K2CaIBr3 (Cm) / SevenNet-l3i5+D3(BJ) (machine-learned potential) / formation enthalpy: -2.05 eV/atom
trigonal Ba₂PI (P3̄m1, No. 164) / DFT (PBEsol) / formation enthalpy: -1.50 eV/atom
monoclinic Sr₂Ca₂Mg₂As₃P (Cm, No. 8) / DFT (PBEsol) / formation enthalpy: -1.10 eV/atom
tetragonal IrNiSn₄ (P4/mmm, No. 123) / BEEF-vdW / volume per atom: 21.9 Å³/atom
Zr2NiAu (P4mm) / r²SCAN-L / near-Fermi-level density of states (DOS, window half-width ≈ 0.2 eV): 0.638 states/eV per atom / mean Fermi speed: 3.891 10⁵ m/s
hexagonal Cd₂WMoN₄ (P6̄m2, No. 187), in the unit cell of Zn₂WMoN₄ / hybrid DFT (HSE06) / calculated minimum vertical band gap: 2.208 eV
Pt2Si (I4/mmm), -2.4% biaxial strain in the (100) plane / MS1 / volume per atom: 14.9 Å³/atom [measured: unstrained Pt2Si (I4/mmm): volume 15.49 Å³/atom (diffraction)]
Zr3SSe5 (P3m1) / HSE06+D3(BJ) / calculated minimum vertical band gap: 1.666 eV
orthorhombic In₃AlNSb₃ (Amm2, No. 38), [010], [001] shear strain component = +1.5% / DFT (PBEsol) / frequency of the lowest Γ-point optical mode (negative values denote imaginary frequencies): 33.24 1/cm
rhombohedral ordered Sn₀.₆Si₀.₃Ge₀.₁ (R3m, No. 160) / hybrid DFT (HSE06) / calculated minimum vertical band gap: 0.161 eV
tetragonal diiron boride, external pressure of 8 GPa / PET-OMat-S (machine-learned potential) / frequency of the lowest Γ-point optical mode (negative values denote imaginary frequencies): 116.1 1/cm
rhombohedral ScNbP₂ (R3̄m, No. 166) / DFT (r2SCAN) / frequency of the lowest Γ-point optical mode (negative values denote imaginary frequencies): 158.5 1/cm
Ca2CdZnSe2S2 (C2) / DFT-LDA / calculated Eg: 1.56 eV
tetragonal Ta₂Pb (I4/mmm, No. 139), biaxially strained by -1.2% in the (110) plane / DFT (r2SCAN) / lattice strain Δd/d0 of the (110) planes: 0.806 %
monoclinic K₄H₂ClBr (P2/m, No. 10), external pressure of 6 GPa / DFT (PBEsol) / frequency of the lowest Γ-point optical mode (negative values denote imaginary frequencies): 46.65 1/cm / mean electronic dielectric constant ε∞: 2.905 / zero-frequency electronic refractive index (directional average): 1.704
Au2AgIn (P4/mmm) / hybrid DFT (HSE06) / calculated Eg: 0.00 eV
trigonal ordered Mg₀.₁₂₅Cd₀.₈₇₅Te (P3m1, No. 156) / DFT (r2SCAN) / volume per atom: 35.1 Å³/atom
MgCN2 (R-3m), +0.5% uniaxial strain along [0001] / DFT (PBEsol) / E_strained − E_unstrained: 0.252 meV atom⁻¹ / uniaxial stress σ (positive in tension): 1.717 GPa
tetragonal Ti₂Rh (I4/mmm, No. 139), under biaxial strain of +1% in the (100) plane, other dimensions fixed / hybrid DFT (HSE06) / calculated Eg: 0.00 eV [measured: unstrained Ti2Rh (phase not stated): band gap 0 eV (a metal, no gap)]
tetragonal ordered ZnSe₀.₅S₀.₅ (P4̄m2, No. 115), (1+1) SL / DFT (r2SCAN) / basal-plane (⊥ c) lattice thermal conductivity at T = 300 K: 19.68 W/(m K) / average lattice thermal conductivity of the isotopically pure crystal at 300 K: 19.80 W/(m K)
Cs2P2SO5 (Imm2), -1% biaxial strain in the (001) plane / DFT-LDA / volume per atom: 21.0 Å³/atom
C2BiSbO6 (R3m) / rVV10 (remark: doubtful: the cell and its end members may not have kept one structure) / alloy formation enthalpy from the R3̄m parent compounds CBiO₃ and CSbO₃: 0.288 meV atom⁻¹
tetragonal silver zinc phosphate (AgZnPO₄) (I4̄, No. 82) / DFT (PBEsol) / electron effective mass m*: 0.41 m0
tetragonal MgZr₂Ti (P4/mmm, No. 123) / EAM (force field) / second-order elastic constant C44: 51.53 GPa / Poisson's ratio νH in the Hill approximation: 0.354 / polycrystalline longitudinal sound velocity: 5.398 km s⁻¹ / polycrystalline shear wave velocity: 2.563 km s⁻¹ / Debye characteristic temperature from elastic data: 310.4 K